PbHgTe2 in R-3m, at 2 GPa | r2SCAN meta-GGA | lattice parameter along the a axis 4.424 Å | c 21.38 Å | density 9.113 g/cm^3 | mean nearest-neighbor separation 3.085 Å | shortest Te nearest-neighbour distance 3.054 Å | longest Te bond length in the first coordination shell 3.177 Å
Ba6GeN2Te in P-6m2, -0.5% biaxial strain in the (0001) plane | DFT (PBE) | lattice parameter along the a axis 7.585 Å | c 6.741 Å | density 5.202 g/cm^3 | mean nearest-neighbor separation 2.917 Å | shortest N nearest-neighbour distance 2.691 Å | longest N bond length in the first coordination shell 2.708 Å
ordered Sc0.5In0.5N in Pmm2 | DFT (PBEsol) | lattice parameter along the a axis 3.238 Å | lattice constant b 4.586 Å | c 9.624 Å | density 6.547 g/cm^3 | mean nearest-neighbor separation 2.251 Å
ordered Ta0.5Nb2.5Mo3Al2 in C2 | r2SCAN meta-GGA | lattice parameter along the a axis 7.146 Å | lattice constant b 7.163 Å | c 10.15 Å | density 8.500 g/cm^3 | mean nearest-neighbor separation 2.597 Å | angle between the a and c axes of the conventional cell 90.30 degrees
α-Fe | DFT (PBEsol) | lattice parameter along the a axis 2.788 Å | density 8.562 g/cm^3 | mean nearest-neighbor separation 2.414 Å; vs expt.: a = 2.866 Å (α), density 7.88 g/cm³ (bcc, 298 K)
FeTaO2Se2 in P2/m, -1.5% uniaxial strain along [001] | DFT (PBEsol) | lattice parameter along the a axis 5.670 Å | lattice constant b 3.082 Å | c 5.546 Å | density 7.585 g/cm^3 | mean nearest-neighbor separation 2.164 Å | shortest Fe nearest-neighbour distance 2.127 Å
Hf3Sn3N8 in R-3m, +2% biaxial strain in the (11-20) plane | DFT (PBEsol) | lattice parameter along the a axis 6.471 Å | c 15.88 Å | density 8.824 g/cm^3 | mean nearest-neighbor separation 2.135 Å | shortest Hf nearest-neighbour distance 2.183 Å | longest Hf bond length in the first coordination shell 2.203 Å
SnO2 in P3_221 | DFT (PBEsol) | lattice parameter along the a axis 5.227 Å | c 6.258 Å | density 5.071 g/cm^3 | mean nearest-neighbor separation 1.957 Å; vs expt.: SnO2 (P42/mnm): density 6.95 g/cm³ (298 K)
ordered K0.5Li0.5TaO3 in C2, +2% biaxial strain in the (010) plane | DFT (PBEsol) | lattice parameter along the a axis 5.374 Å | lattice constant b 9.405 Å | c 5.592 Å | density 5.922 g/cm^3 | mean nearest-neighbor separation 2.056 Å | shortest K nearest-neighbour distance 2.644 Å
ψ-Au3In2, +2% biaxial strain in the (0001) plane | DFT (PBE) | lattice parameter along the a axis 4.789 Å | c 5.686 Å | density 12.06 g/cm^3 | mean nearest-neighbor separation 2.829 Å | shortest In nearest-neighbour distance 2.793 Å | longest In bond length in the first coordination shell 3.462 Å; vs expt.: unstrained Au3In2 (P-3m1): a = 4.537, c = 5.659 Å (X-ray diffraction)
Pb2HfSnO6 in P4/mmm | DFT (PBE) | lattice parameter along the a axis 4.157 Å | c 8.236 Å | density 9.421 g/cm^3 | mean nearest-neighbor separation 2.233 Å
TiSnS2Se2, freestanding sheet | DFT (PBEsol) | lattice parameter along the a axis 3.516 Å | lattice constant b 6.401 Å | mean nearest-neighbor separation 2.514 Å | thickness between the outermost atoms 3.236 Å